Task: estimate the MGGAC result for ordered Rb1.5K0.5SrPb in No. 6.
Answer: density of states within about 0.2 eV of the Fermi level 0.413 states/eV per atom

Task: estimate the LDA result for AgH4WNTe4 in No. 82.
Answer: volume 19.7 Å³ per atom

Q: What does MACE-MPA-0 (machine-learned potential) give for W2Co3NiSi6 in R3m?
A: The lowest optical phonon at the zone centre (negative if imaginary) is 68.46 cm⁻¹.

Q: What does PBEsol+SOC give for TiVSn2S8 in No. 164 ((0001) in-plane biaxial strain of -3.6%)?
A: The density of states within about 0.4 eV of the Fermi level is 0.283 states/eV per atom, the largest spin moment on one atom is 1.091 μB and the largest orbital moment on one atom, in size is 0.011 μB.

Task: estimate the PET-OMat-S (machine-learned potential) result for Mn2Pd2Ni3 in No. 12.
Answer: bulk modulus 144 GPa

Task: estimate the HSE06 result for Hf2FeN in P63/mmc.
Answer: calculated band gap 0.00 eV

Task: estimate the r2SCAN result for CsPbCO3H in P-6m2 (at 1.5 GPa).
Answer: volume 17.4 Å³ per atom

Experiment gives unstrained TiAl2 (Cmmm) a volume of 16.09 Å³/atom (diffraction).
Q: What does PBEsol give for h-TiAl2 ((100) in-plane biaxial strain of +2.25%)?
A: The volume is 16.0 Å³ per atom.

Q: What does HSE06 give for Li2MnSiSe4 in No. 121 ((001) in-plane biaxial strain of +2.25%)?
A: The volume is 23.7 Å³ per atom.

Task: estimate the PBEsol result for SrCaCoMoO6 in No. 85.
Answer: density of states within about 0.4 eV of the Fermi level 0.362 states/eV per atom, largest spin moment on one atom 2.569 μB and energy relative to the I-4 order 2.351 meV/atom

Q: What does HSE06 give for Be3ZnSTe3 in No. 160?
A: The formation energy is -0.59 eV per atom.

As measured, CrPt3 (Pm-3m) has a net moment of 0.63 μB/atom (from the magnetisation, on an annealed alloy).
Q: What does PBEsol give for CrPt3 in No. 139?
A: The net magnetic moment is 0.57 μB per atom.

Q: What does SevenNet-l3i5 (machine-learned potential) give for Ca3Sc2Cr2As2O5 in No. 139 (remark: without LO-TO splitting)?
A: The highest zone-center phonon frequency is 646 cm⁻¹.

Task: estimate the r2SCAN result for Hg4SSeTe2 in I-4 (+1.6% biaxial strain in the (100) plane).
Answer: lattice constant c 12.82 Å, density 7.636 g/cm³, mean distance to the nearest neighbour 2.674 Å, shortest distance from Hg to its first shell of neighbours 2.600 Å, longest distance from Hg to its first shell of neighbours 2.850 Å and strain normal to the (100) plane -2.370 %

Task: estimate the PET-OMat-S+D3(BJ) (machine-learned potential) result for ordered Ba0.375Sr0.625TiO3 in No. 123 ((110) in-plane biaxial strain of +3%).
Answer: volume 12.9 Å³ per atom

Task: estimate the r2SCAN result for ordered In0.5Al0.5As in No. 156.
Answer: volume 25.6 Å³ per atom

Q: What does SevenNet-l3i5 (machine-learned potential) give for Pd2NiGe4 in R-3m?
A: The shear modulus (Hill average) is 17.22 GPa, the Young's modulus (Hill average) is 49.03 GPa, the elastic constant C11 is 112.7 GPa, the elastic constant C12 is 97.29 GPa, the elastic constant C13 is 98.01 GPa and the elastic constant C33 is 182.1 GPa.

Q: What does MACE-MPA-0 (machine-learned potential) give for Rh2Al3 in P-3m1?
A: The volume is 15.7 Å³ per atom.

Q: What does AM05 give for Pt2NiZn in No. 139 (↑↓↑↓ spin stacking of (110) planes)?
A: The density of states within about 0.4 eV of the Fermi level is 1.012 states/eV per atom and the largest spin moment on one atom is 0.639 μB.

Q: What does WC give for MgCo2 in No. 227 (two-up, two-down spin sequence)?
A: The density of states within about 0.2 eV of the Fermi level is 1.741 states/eV per atom, the largest spin moment on one atom is 0.536 μB and the energy relative to the parallel start is 92.88 meV per Co atom.

Q: What does PBEsol give for Ag2ZrSe3 in Cmc21 (remark: doubtful)?
A: The mean electron effective mass is 0.53 electron masses.

Q: What does PBEsol give for BeOsSi in No. 107?
A: The volume is 11.3 Å³ per atom.

Task: estimate the PBEsol result for SrB2PtO6 in No. 148 ((0001) in-plane biaxial strain of -2.4%).
Answer: mean electron effective mass 2.41 electron masses

Task: estimate the r²SCAN-L result for Y3PdIn5 in No. 189.
Answer: volume 24.2 Å³ per atom